Compound, Space group, System, Functional, Remark, Result, experiment
Cr3Si, Pm-3n, -, DFT-r2SCAN, without LO-TO splitting, highest phonon wavenumber at q = 0 (without LO–TO splitting) 429 1/cm, -
MgYInSiO6, R3, -, DFT-HSE06, -, largest normal-mode wavenumber at the simulation cell's Brillouin-zone center 761.4 1/cm; enthalpy of mixing ΔH_mix from the R-3 end members MgY2SiO6 and MgIn2SiO6 13.12 meV/atom, -
Si2S3O, C2, +2% biaxial strain in the (010) plane, rSCAN, -, calculated band-gap energy 3.76 eV, -
Sc2Pd3Pt, R-3m, -, SevenNet-l3i5 (machine-learned potential), -, c44 36.88 GPa; Hill-averaged Poisson ratio 0.389; polycrystalline P-wave velocity 4.627 km/s; transverse elastic wave velocity in the polycrystal 1.970 km/s; Debye temperature from elastic wave velocities 255.0 K, -
TaNb2Mo3Al2, C2, -, DFT-r2SCAN, doubtful, electron-phonon coupling constant λ 0.951; conduction-electron mean free path at room temperature 1.425 nm, -
ScIn2AlN4, Amm2, at 4 GPa, DFT-r2SCAN, -, unit-cell parameter a 3.372 Å; unit-cell edge length b 6.838 Å; cell length c 9.425 Å; D_calc 5.465 g/cm³; average nearest-neighbor distance 1.992 Å; shortest Sc–neighbor distance in the first coordination shell 2.036 Å, -
ScPS2Se2, C2, -, DFT-PBEsol, -, incompressibility 28 GPa, -
GdTeSe2O, P4/nmm, -, DFT-HSE06, -, D(E) averaged from about 0.2 eV below to about 0.2 eV above E_F 0.113 states/eV per atom; DOS spin polarization near E_F 0.22 %; largest on-site spin moment 6.944 μ_B, -
Cd4Zn2SeS3Te2, C2, -1.5% biaxial strain in the (001) plane, DFT-PBEsol, -, lowest optical phonon frequency at Γ (imaginary shown as negative) 33.41 1/cm, -
InAl4NAs4, Imm2, -, DFT-HSE06, -, lowest optical phonon frequency at Γ (imaginary shown as negative) 51.26 1/cm, -
ZrAgNi4, F-43m, -, DFT-r2SCAN, -, lowest optical phonon frequency at Γ (imaginary shown as negative) 140.4 1/cm, -
InGa2AlSb4, R3m, -, DFT-PBEsol, -, formation energy -0.09 eV/atom, -
MgAuCuSn, F-43m, on the lattice of MgNiCuSn, DFT-PBEsol, without LO-TO splitting, highest phonon wavenumber at q = 0 (without LO–TO splitting) 291 1/cm, -
GeS2, Fdd2, -0.8% uniaxial strain along [010], DFT-r2SCAN, -, cell volume per atom 27.7 Å³ per atom, unstrained GeS2 (Fdd2): volume = 24.82 Å³/atom (diffraction)
ZnCd4S2Se3, R3m, -, DFT-HSE06, -, calculated lowest direct bandgap 1.571 eV, -
Cs2AsOF5, I4mm, -, r2SCAN+D3(BJ)-ATM, without LO-TO splitting, highest phonon wavenumber at q = 0 (without LO–TO splitting) 872 1/cm, -